r2SCAN meta-GGA gives CoGaAl₂ in Cmcm an enthalpy of formation of -0.23 eV atom⁻¹. r2SCAN with spin-orbit coupling predicts that ScInSb₂B₃N₃Te₆ in P3 has a r²SCAN band gap including spin–orbit coupling of 0.30 eV. r2SCAN meta-GGA gives Li₃YN₂ in Ia3̄ an enthalpy of formation of -0.94 eV atom⁻¹. r2SCAN+U predicts that Cs₃NiO₃ in P1̄ has a maximum on-site magnetic moment of 1.83 μB, a μ_0M of 0.00 T and an energy by which FM order is favored over the best competing order of -1 meV per magnetic atom. When Cu2ZnSiS4 (orthorhombic wurtz-stannite, Pmn21) is measured, the density is 3.97 g/cm³ (calculated from X-ray cell). When Cu2ZnSiS4 (wurtz-stannite, Pmn21) is measured, the smallest direct gap is 3.48 eV (single crystal, E parallel to c, extrapolated to 0 K, piezoreflectance). HSE06 hybrid DFT predicts that stannite Cu₂ZnSiS₄ has a theoretical minimum direct band gap of 2.53 eV, a crystal density of 3.96 g/cm³ and an E_hull (compound itself excluded from the hull) of 8 meV atom⁻¹. r2SCAN meta-GGA predicts that BaCuZn₁₂ in Fm3̄c has an enthalpy of formation of -0.23 eV atom⁻¹. r2SCANh gives Cs₇Lu₃Ga₄HfO₁₆ in P4̄ (remark: without LO-TO splitting) a highest phonon wavenumber at q = 0 (without LO–TO splitting) of 883 cm^-1. r2SCAN+U predicts that Gd7Mo7O30 in R-3 has a shear modulus of elasticity of 60 GPa and a Young modulus of 158 GPa. HSE06 hybrid DFT gives Ge₄TeSe₃ in R3m a theoretical band gap E_g of 0.37 eV. r2SCAN+rVV10 gives SeO₂ in P6₃/m a K_0 of 21 GPa. r2SCAN meta-GGA predicts that the PdGa₂ (210) surface in Fm3̄m (remark: perhaps lowered by a distortion) has a surface energy of 1.03 J/m^2. r2SCANh gives Tl3InSb2Te2Se4 in P-3m1 a theoretical minimum direct band gap of 0.82 eV, a crystal density of 7.14 g/cm³ and an E_hull (compound itself excluded from the hull) of 38 meV atom⁻¹. HSE06 hybrid DFT predicts that LaGeSbO6 in P312 has a theoretical band gap E_g of 5.52 eV. isotropic Eliashberg theory in r2SCAN predicts that Ti8CN7 in Fm-3m has a superconducting transition temperature from isotropic Eliashberg theory of 7.4 K. r2SCAN meta-GGA predicts that ZnAlSbTe in Pca21 has a crystal density of 4.89 g/cm³, an E_hull (compound itself excluded from the hull) of 16 meV atom⁻¹ and a cohesive energy of the solid of 2.87 eV atom⁻¹. rev-vdW-DF2 gives Cs₂KSbF₆ in I4/m a net magnetic moment μ of 0.00 μ_B/atom. r2SCAN+rVV10 predicts that the Bi₂Nb₃Te₅ (101̄1) surface in R3m (remark: may be polar) has a surface energy of 0.94 J/m^2. r2SCAN meta-GGA predicts that Li₂Cu₉NiGa₄S₁₆ in I4̄2m has a crystal density of 4.10 g/cm³, an E_hull (compound itself excluded from the hull) of 46 meV atom⁻¹, a cohesive energy of the solid of 3.77 eV atom⁻¹ and a density of states at the Fermi energy of 0.71 per eV per atom. r2SCAN+rVV10 gives the Sn₂Sb (100) surface in I4₁/amd a surface energy of 0.54 J/m^2. r2SCANh gives K₂AgAuS₂ in C2/m an enthalpy of formation of -0.83 eV atom⁻¹. Experimentally, LuBO3 (phase not stated) has a density of 6.9 g/cm³. PBE0 predicts that vaterite LuBO3 in C2/c has a theoretical minimum direct band gap of 8.20 eV, a crystal density of 7.41 g/cm³ and an E_hull (compound itself excluded from the hull) of -55 meV atom⁻¹. phonons alone in PBEsol, with the spins held in order, at 300 K gives Co₅Pt₄ in Fm3̄m a phonon-limited electrical resistivity at room temperature of 12.42 μΩ·cm and an electron mean free path due to electron-phonon scattering at room temperature of 16.3 nm. r2SCAN meta-GGA predicts that HfBeSi in P6₃/mmc has an intrinsic resistivity at 300 K of 12.9 μΩ·cm. r2SCAN meta-GGA gives the Sc₆In₄S₁₃ (201) surface in C2/m a surface energy of 0.27 J/m^2. GGA-PBEsol gives the CaSc₃V₂Mo₂C₈ (101̄0) surface in P3m1 a surface energy of 2.13 J/m^2. r2SCAN meta-GGA gives MnCoNi₆ in P4/mmm a mean atomic volume of 10.9 Å³ per atom. r2SCAN meta-GGA predicts that HoGa₂ in P6/mmm has an enthalpy of formation of -0.75 eV atom⁻¹. r2SCAN meta-GGA predicts that Pt₂CuAl₆ in P3̄m1 has a mean atomic volume of 16.7 Å³ per atom. HSE06 hybrid DFT gives La₂BeGeO₆ in Fm3̄m a theoretical minimum direct band gap of 5.03 eV, a theoretical band gap in the presence of spin-orbit coupling of 5.02 eV, a crystal density of 7.16 g/cm³ and an E_hull (compound itself excluded from the hull) of 181 meV atom⁻¹. optB86b-vdW gives Pt2Cu in P-3m1 an enthalpy of formation of -0.10 eV atom⁻¹. r2SCAN meta-GGA predicts that the FeCu (101) surface in P4/mmm has a surface energy of 1.94 J/m^2. As measured, Ga2O3 (C2/m) has a volume of 10.44 Å³/atom (273 K, diffraction). r2SCAN meta-GGA gives kappa-Ga₂O₃ a mean atomic volume of 10.2 Å³ per atom.